DFT results

Crystal & Symmetry & Case & Theory & Remark & Result & experiment \\
\hline
Y2GeMoO8 & I-4 & - & r2SCAN meta-GGA & - & CBM effective mass 2.84 m0 & - \\
MgNi2Ga & P4/mmm & - & SevenNet-l3i5 (machine-learned potential) & - & E_f -0.3 eV per atom & - \\
K2SrSnS4 & I-42m, No. 121 & (001) in-plane biaxial strain of -4.5% & r2SCAN meta-GGA & without LO-TO splitting & maximum zone-center phonon frequency (no LO-TO splitting) 337 cm-1 & - \\
MoCu2Al & P4/mmm, No. 123 & - & r2SCAN meta-GGA & - & DOS near EF (about ±0.2 eV) 0.486 states/eV per atom; average Fermi velocity 3.754 10⁵ m/s; directionally averaged bare plasma frequency 4.088 eV; ωp (basal plane) 4.124 eV; c-axis Drude plasma frequency 4.016 eV; direction-averaged ρλ 13.12 10⁻¹⁶ Ω m² & - \\
MgTiF6 & Fm-3m, No. 225 & - & SOGGA & - & Voigt–Reuss–Hill shear modulus 41.92 GPa; E_VRH 107.7 GPa; elastic stiffness c11 204.6 GPa; elastic stiffness c12 22.56 GPa; elastic stiffness c44 23.46 GPa & - \\
Ti6Al2As & P-62m & - & HSE06 hybrid DFT & - & theoretical band gap 0.0 eV & - \\
CsBeAs & P-6m2 & - & WC & - & orientationally averaged effective hole mass (harmonic average) 0.375 m0; Voigt–Reuss–Hill shear modulus 27.90 GPa; E_VRH 67.78 GPa; relative energy E_rel (reference: C2/m structure) 87.66 meV atom⁻¹; Voigt-Reuss-Hill Poisson ratio ν_VRH 0.215 & - \\
BeS & P42/mnm, No. 136 & - & DD-r2SCANH & - & theoretical direct band gap 5.589 eV & - \\
Hg3STe2 & Imm2, No. 44 & - & r2SCAN meta-GGA & without LO-TO splitting & maximum zone-center phonon frequency (no LO-TO splitting) 238 cm-1 & - \\
YSc3Al4Sn4 & Cm, No. 8 & - & r2SCAN meta-GGA & - & E_f -0.5 eV per atom & - \\
Ba2ZnGe & Fm-3m, No. 225 & - & HSE06 hybrid DFT & - & volume 34 Å³ per atom & - \\
Pb5C2Ge3 & Cm & - & GGA-PBEsol & without LO-TO splitting & maximum zone-center phonon frequency (no LO-TO splitting) 470 cm-1 & - \\
FePt2In & P4/mmm, No. 123 & - & optB88-vdW & not the ground state & DOS near EF (about ±0.2 eV) 0.771 states/eV per atom; average Fermi velocity 3.704 10⁵ m/s; DOS spin polarization near EF -59.35 %; largest on-site spin moment 2.946 μB & - \\
NaScSeTe & R3m, No. 160 & - & r2SCAN meta-GGA & - & E_f -1.6 eV per atom & - \\
W3MoS7O & Pm, No. 6 & - & r2SCAN meta-GGA & doubtful: it includes the strain energy of another functional's geometry & W3MoS8–W3MoO8 mixing energy (Pmm2 endmembers as reference) 39.44 meV atom⁻¹ & - \\
Mo6RuNi & Pm-3, No. 200 & - & MS1 & - & volume 15 Å³ per atom & - \\
FrPtO2 & Cmcm & - & GGA-PBEsol & - & theoretical band gap 0.0 eV & - \\
AgCo7 & P4/mmm, No. 123 & - & GGA-PBEsol & doubtful: two programs disagree under PBEsol & E_f 0.1 eV per atom & - \\
AlSb & F-43m & +2% uniaxial strain along [110] & r2SCAN meta-GGA & without LO-TO splitting & maximum zone-center phonon frequency (no LO-TO splitting) 315 cm-1 & unstrained AlSb (F-43m): highest zone-centre phonon 319 cm⁻¹ (infrared reststrahlen reflectivity) \\
Hg6S2Te3Se & P1, No. 1 & - & r2SCAN meta-GGA & - & theoretical band gap 0.0 eV & - \\
Si2SnGe & Cc & +2% uniaxial strain along [001] & r2SCAN meta-GGA & - & volume 24 Å³ per atom & - \\
MgBi2HfO6 & R3, No. 146 & [11-20], [0001] shear strain component = +1.5% & MS0 & - & strain energy 0.544 meV atom⁻¹; shear stress τ 0.621 GPa & - \\
MgTl2Te4 & R-3m, No. 166 & - & rVV10 & without LO-TO splitting & maximum zone-center phonon frequency (no LO-TO splitting) 203 cm-1 & - \\
Pt2ZrTiS4Se4 & C2/m & - & SevenNet-0+D3(BJ) (machine-learned potential) & - & incompressibility 56 GPa & - \\
Ti3SSe3Te2 & P3m1, No. 156 & - & HSE06+D3(BJ) & - & DOS near EF (about ±0.2 eV) 0.246 states/eV per atom & - \\
ZrMo2O8 & Pmn21 & -1% uniaxial strain along [010] & r2SCAN meta-GGA & without LO-TO splitting & maximum zone-center phonon frequency (no LO-TO splitting) 1016 cm-1 & - \\
Li3Tl & Fm-3m, No. 225 & (111) in-plane biaxial strain of +0.5% & GGA-PBEsol & without LO-TO splitting & maximum zone-center phonon frequency (no LO-TO splitting) 350 cm-1 & - \\
K2SnCl6 & P-3m1, No. 164 & - & PET-MAD-S 1.6 (machine-learned potential) & - & volume 28 Å³ per atom & K2SnCl6 (P4/mnc): volume 27.61 Å³/atom (diffraction) \\
Ta2Al & Fmmm, No. 69 & cell parameters taken from Mo2Al & LDA (VWN) & - & DOS near EF (about ±0.2 eV) 0.763 states/eV per atom; average Fermi velocity 4.649 10⁵ m/s & - \\
K2Li4BiAs & Pmm2 & - & DFT-LDA & doubtful: the gap is so narrow that the bands may be inverted & orientationally averaged effective hole mass (harmonic average) 0.171 m0 & - \\
MnS2 & R-3m, No. 166 & - & TM & - & largest on-site spin moment 2.956 μB & MnS2 (Pa-3): ordered moment 5 μB (for Mn, 4.2 K) \\
VNO & I41md, No. 109 & - & r2SCAN meta-GGA & - & CBM effective mass 0.48 m0 & - \\